Simulation summary

Within r2SCAN+U, Sr3CaMnO6 (space group R-3c) (remark: without LO-TO splitting) is found to have a highest-frequency Γ mode without LO–TO splitting of 582 1/cm. Ag$_2$BaO$_2$ (space group I4$_1$/amd) was studied in DFT-r2SCAN (remark: without LO-TO splitting), where its highest-frequency Γ mode without LO–TO splitting equals 518 1/cm. Within DFT-r2SCAN, InSc$_2$ (space group P6$_3$/mmc) (remark: without LO-TO splitting) is found to have a highest-frequency Γ mode without LO–TO splitting of 232 1/cm. Cu$_3$Ti$_2$ (space group I4/mmm) was studied in DFT-r2SCAN (remark: has imaginary modes; without LO-TO splitting), where its highest-frequency Γ mode without LO–TO splitting equals 257 1/cm. Within r2SCAN+rVV10, CaMgP$_2$Sr (space group Cmc2$_1$) (remark: without LO-TO splitting) is found to have a highest-frequency Γ mode without LO–TO splitting of 352 1/cm. Within r2SCAN+U, Sr2CoUO6 (space group P21/c) (remark: without LO-TO splitting) is found to have a highest-frequency Γ mode without LO–TO splitting of 727 1/cm. yttrium(III) telluride (Y$_2$Te$_3$) (space group Fddd) was studied in r2SCAN+rVV10 (remark: without LO-TO splitting), where its highest-frequency Γ mode without LO–TO splitting equals 191 1/cm. Ge2O3(SO4) (space group Pmn21) was studied in r2SCAN+rVV10 (remark: without LO-TO splitting), where its highest-frequency Γ mode without LO–TO splitting equals 1408 1/cm. C$_{12}$H$_{18}$Mn$_3$N$_4$O$_{18}$ (space group P$\bar{1}$) was studied in r2SCAN+U+rVV10 (remark: without LO-TO splitting), where its highest-frequency Γ mode without LO–TO splitting equals 3565 1/cm. GaMgO$_4$Rh (space group P4$_1$22) was studied in DFT-r2SCAN (remark: without LO-TO splitting), where its highest-frequency Γ mode without LO–TO splitting equals 658 1/cm. AuPSi (space group R3m) was studied in DFT-r2SCAN (remark: without LO-TO splitting), where its highest-frequency Γ mode without LO–TO splitting equals 558 1/cm. Within r2SCAN+rVV10, GST124 (GeSb$_2$Te$_4$) (space group R3m) (remark: without LO-TO splitting) is found to have a highest-frequency Γ mode without LO–TO splitting of 186 1/cm. In experiments on GeSb2Te4 (alloy, R-3m), the highest zone-centre phonon is 172.5 cm⁻¹ (film, Raman scattering at 633 nm). Within r2SCAN+U, olivine MgNiO$_4$Si (remark: without LO-TO splitting) is found to have a highest-frequency Γ mode without LO–TO splitting of 982 1/cm. CoF$_4$Fe (space group P2$_1$/c) was studied in r2SCAN+U (remark: without LO-TO splitting), where its highest-frequency Γ mode without LO–TO splitting equals 511 1/cm. Within DFT-r2SCAN, Cu$_2$GaGdO$_7$Sr$_2$ (space group Ima2) (remark: without LO-TO splitting) is found to have a highest-frequency Γ mode without LO–TO splitting of 678 1/cm. Within DFT-r2SCAN, LaF3 (space group P-3c1) (remark: without LO-TO splitting) is found to have a highest-frequency Γ mode without LO–TO splitting of 435 1/cm. Within r2SCAN+rVV10, C$_8$H$_7$O$_9$Tb (space group P$\bar{1}$) (remark: without LO-TO splitting) is found to have a highest-frequency Γ mode without LO–TO splitting of 3514 1/cm. Within r2SCAN+U, orthorhombic NiPr2BaO5 (space group #71) (remark: without LO-TO splitting) is found to have a highest-frequency Γ mode without LO–TO splitting of 678 1/cm. Ba(ClO$_3$)$_2$·H$_2$O (space group C2/c) was studied in DFT-r2SCAN (remark: without LO-TO splitting), where its highest-frequency Γ mode without LO–TO splitting equals 3717 1/cm. When it is measured, the highest zone-centre phonon is 3582 cm⁻¹ (90 K, vibrational spectroscopy). Within DFT-r2SCAN, Ti8ON7 (space group Fm-3m) (remark: without LO-TO splitting) is found to have a highest-frequency Γ mode without LO–TO splitting of 674 1/cm. Within DFT-r2SCAN, α-germanium nitride (remark: without LO-TO splitting) is found to have a highest-frequency Γ mode without LO–TO splitting of 900 1/cm. In the lab, Ge3N4 (Fd-3m) shows a highest zone-centre phonon of 856 cm⁻¹ (powder, Raman spectroscopy). Within r2SCAN+U, Sr2MnSbO6 (space group I4/m) (remark: without LO-TO splitting) is found to have a highest-frequency Γ mode without LO–TO splitting of 757 1/cm. ilmenite-type sodium manganese trichloride was studied in r2SCAN+U (remark: without LO-TO splitting), where its highest-frequency Γ mode without LO–TO splitting equals 242 1/cm. Within DFT-r2SCAN, MgGe2Se3 (space group Immm) (remark: has imaginary modes; without LO-TO splitting) is found to have a highest-frequency Γ mode without LO–TO splitting of 216 1/cm. F$_7$KO$_4$Re$_2$ (space group P2/c) was studied in r2SCAN+rVV10 (remark: without LO-TO splitting), where its highest-frequency Γ mode without LO–TO splitting equals 1069 1/cm. Ba2Ti7O16 (space group R-3) was studied in DFT-r2SCAN (remark: has imaginary modes; without LO-TO splitting), where its highest-frequency Γ mode without LO–TO splitting equals 763 1/cm. Within r2SCAN+rVV10, SiTe$_4$V$_4$ (space group Pbam) (remark: without LO-TO splitting) is found to have a highest-frequency Γ mode without LO–TO splitting of 650 1/cm. Within DFT-r2SCAN, O$_{15}$Ru$_4$Sr$_5$ (space group P$\bar{3}$c1) (remark: without LO-TO splitting) is found to have a highest-frequency Γ mode without LO–TO splitting of 783 1/cm. Ti3Zn3N (space group Fd-3m) was studied in DFT-r2SCAN (remark: without LO-TO splitting), where its highest-frequency Γ mode without LO–TO splitting equals 546 1/cm. AsO$_5$Sb (space group C2/c) was studied in DFT-r2SCAN (remark: without LO-TO splitting), where its highest-frequency Γ mode without LO–TO splitting equals 938 1/cm. Within DFT-r2SCAN, copper germanate (CuGeO$_3$) (space group R$\bar{3}$) (remark: without LO-TO splitting) is found to have a highest-frequency Γ mode without LO–TO splitting of 869 1/cm. Experiment gives CuGeO3 (Pmma) a highest zone-centre phonon of 879 cm⁻¹ (Raman scattering). AgCaSe$_3$Y (space group P2$_1$/m) was studied in r2SCAN+rVV10 (remark: without LO-TO splitting), where its highest-frequency Γ mode without LO–TO splitting equals 214 1/cm.